First-principles data

At the PBE level, Bi<sub>2</sub>Te<sub>3</sub> (space group #166) (+2% (0001) biaxial strain) shows a calculated minimum vertical band gap of 0.156 eV. When unstrained Bi2Te3 (R-3m) is measured, the smallest direct gap is 0.18 eV.
At the PBEsol level, SnGeSc2Sb2S8 (space group C222) (+3% biaxial strain in the (001) plane) shows a calculated minimum vertical band gap of 0.206 eV.
At the WC level, WSSe (space group P-3m1) (-1.2% uniaxial strain along [1-100]) shows a calculated minimum vertical band gap of 1.774 eV. When WSSe (alloy, P63/mmc) is measured, the optical gap is 1.77 eV (1 layer, micro-photoluminescence peak).
According to PBE, ordered Hf<sub>0.5</sub>Zr<sub>0.5</sub>Ge<sub>0.5</sub>Si<sub>0.5</sub>O<sub>4</sub> (space group #82) (-1.6% (001) biaxial strain) has a calculated minimum vertical band gap of 4.423 eV.
According to HSE06@PBE, GaAlSeS (space group P3m1) (-1.2% biaxial strain in the (0001) plane) has a calculated minimum vertical band gap of 2.834 eV.
According to PBEsol, AlInO<sub>5</sub>Zn<sub>2</sub> (space group #194) (+2% (0001) biaxial strain) has a calculated minimum vertical band gap of 1.574 eV.
At the GLLB-SC level, ordered Ga<sub>0.5</sub>Al<sub>0.5</sub>Sb (space group #160) shows a calculated minimum vertical band gap of 0.458 eV.
At the GW (G0W0 from PBE) level, half-Heusler HfCoBi (space group F-43m) shows a calculated minimum vertical band gap of 1.708 eV.
At the PBEsol level, O<sub>5</sub>SnW (space group #6) (+1.6% (001) biaxial strain, out-of-plane dimension fixed) shows a calculated minimum vertical band gap of 1.140 eV.
At the HSE06@PBE level, antifluorite Li<sub>2</sub>O shows a calculated minimum vertical band gap of 6.874 eV.
According to HSE06@PBE, HfO2 (space group Pca21) has a calculated minimum vertical band gap of 6.645 eV. In the lab, HfO2 (monoclinic, P21/c) shows a smallest direct gap of 5.61 eV (powder, 300 K, diffuse reflectance).
According to GW (G0W0 from LDA), zinc-blende CSi (uniaxial [001] strain of -1.5%) has a calculated minimum vertical band gap of 5.644 eV. In experiments on unstrained CSi (3C, F-43m), the smallest direct gap is 6.0 eV (298 K).
According to PBEsol, Rb2AgSbCl6 (space group Fm-3m) has a calculated minimum vertical band gap of 2.263 eV.
According to LDA, hexagonal BN (-1.2% (0001) biaxial strain) has a calculated minimum vertical band gap of 3.533 eV. Measurements on BN (hexagonal (h-BN), P63/mmc) find a smallest direct gap of 6.45 eV (film, doped, 300 K, photocurrent excitation spectroscopy).
At the PBEsol level, rutile O<sub>2</sub>Sn (-1.6% (001) biaxial strain) shows a calculated minimum vertical band gap of 1.024 eV. Experimentally, unstrained O2Sn (rutile, P42/mnm) has a band gap of 3.6 eV (direct, low temperature).
At the HSE06@PBE level, ordered CdSe<sub>0.25</sub>Te<sub>0.75</sub> (space group #6) shows a calculated minimum vertical band gap of 1.216 eV.